crystal & symmetry & functional & remark & computed band gap [eV] & experimental value \\
\hline
Ti5NbGa4 & No. 123 & r2SCAN meta-GGA & - & 0.0 & - \\
Bi2AmO4Br & No. 123 & HSE06 hybrid DFT & - & 1.3 & - \\
AgCuFeF6 & No. 15 & HSE06 hybrid DFT & - & 3.1 & - \\
RbNaRe2O8 & C2/m & HSE06 hybrid DFT & - & 5.8 & - \\
CsYCoBr6 & No. 5 & r2SCAN+U+rVV10 & - & 3.0 & - \\
Ag3UI2Br6 & No. 12 & HSE06 hybrid DFT & - & 1.5 & - \\
TaRu2Te6 & No. 12 & r2SCAN+rVV10 & - & 0.0 & - \\
Li2TlPuO6 & R3 & r2SCAN meta-GGA & - & 1.2 & - \\
alpha-Ca(BH4)2 & Fddd & GW (G0W0 from r2SCAN) & - & 8.5 & - \\
C10H8CdCl2I2N2 & P21/c & HSE06 hybrid DFT & - & 3.6 & - \\
UTe2Br2 & No. 12 & HSE06 hybrid DFT & - & 0.9 & - \\
SrTiGeO5 & No. 14 & HSE06 hybrid DFT & - & 4.6 & - \\
BaPdCuSi & R3m & r2SCAN meta-GGA & - & 0.0 & - \\
Y3CS2 & No. 71 & r2SCAN meta-GGA & - & 0.0 & - \\
CuMg2IrO6 & P21/c & HSE06 hybrid DFT & - & 0.6 & - \\
Ba2MnSi2O7Cl & P4bm & HSE06 hybrid DFT & - & 4.1 & - \\
Rb2CuBr4 & No. 123 & r2SCAN+rVV10 & - & 1.0 & - \\
CaSc2Te4 & No. 74 & r2SCAN+rVV10 & - & 0.5 & - \\
gallium sesquitelluride & No. 12 & HSE06 hybrid DFT & - & 0.7 & Ga2Te3 (F-43m): band gap 1.08 eV (optical absorption edge) \\
CoICl & Pna21 & HSE06 hybrid DFT & - & 3.2 & - \\
Li7Ni5O12 & No. 5 & HSE06 hybrid DFT & - & 2.0 & - \\
Sr2Ag3AuZn4 & P-4m2 & r2SCAN meta-GGA & - & 0.0 & - \\
TlNdSe2 & No. 166 & HSE06 hybrid DFT & 4f levels left out & 1.6 & - \\
Rb3AlAs2 & No. 72 & HSE06 hybrid DFT & - & 1.0 & - \\